Crystal & Space group & Theory & V/N [A^3/atom] & expt. \\
\hline
gamma-TeO$_2$ & - & DFT-r2SCAN & 16 & volume 15.23 Å³/atom (diffraction) \\
K$_3$Eu$_2$TaO$_6$ (potassium europium tantalum oxide) & C2/m & DFT-r2SCAN & 16 & - \\
NdReB$_2$O$_8$ & P-1 & r2SCAN+rVV10 & 14 & - \\
NaGeON & Pca2$_1$ & DFT-r2SCAN & 13 & - \\